BaN2 (C2/c): calculated and measured properties

### Volume
| source | value | notes |
|---|---|---|
| PET-OMat-S (machine-learned potential) | 19.35 Å³/atom | calculated |
| BLYP | 19.84 Å³/atom | calculated |
| GAM | 19.65 Å³/atom | calculated |
| HSE06 | 18.5 Å³/atom | calculated |
| OFR2 | 17.82 Å³/atom | calculated |
| HISS+SOC | 18.37 Å³/atom | calculated |
| r2SCAN | 18.47 Å³/atom | calculated |
| r²SCAN+rVV10 | 18.17 Å³/atom | calculated |
| r²SCAN+D3 | 18.2 Å³/atom | calculated |
| MS1 | 18.7 Å³/atom | calculated |
| PBEsol | 17.75 Å³/atom | calculated |
| MACE-MPA-0 (machine-learned potential) | 20.13 Å³/atom | calculated |
| SevenNet-0 (machine-learned potential) | 19.32 Å³/atom | calculated |
| r²SCAN+SOC | 18.46 Å³/atom | calculated |
| measured | 18.37 Å³/atom | 295 K, diffraction |
| measured | 18.39 Å³/atom | 295 K, diffraction |

### Formation energy
| source | value | notes |
|---|---|---|
| r²SCAN+D3 | -0.722 eV/atom | calculated |
| MACE-MPA-0 (machine-learned potential) | -0.597 eV/atom | calculated |
| r²SCAN+SOC | -0.664 eV/atom | calculated |
| r2SCAN | -0.68 eV/atom | calculated |
| optB88-vdW | -0.978 eV/atom | calculated |
| GAM | -0.384 eV/atom | calculated |
| HSE06 | -0.401 eV/atom | calculated |
| PBEsol | -0.671 eV/atom | calculated |
| PET-OMat-S (machine-learned potential) | -0.571 eV/atom | calculated |
| PET-MAD-S 1.6 (machine-learned potential) | -0.716 eV/atom | calculated |
| BLYP | -0.535 eV/atom | calculated |
| PET-OMAD-S (machine-learned potential) | -0.672 eV/atom | calculated |
| r²SCAN+rVV10 | -0.759 eV/atom | calculated |
| SevenNet-0 (machine-learned potential) | -0.612 eV/atom | calculated |
| measured | -41 kcal/mol, or -0.593 eV/atom | formation enthalpy, 298 K |
| measured | -172 kJ/mol, or -0.594 eV/atom | formation enthalpy |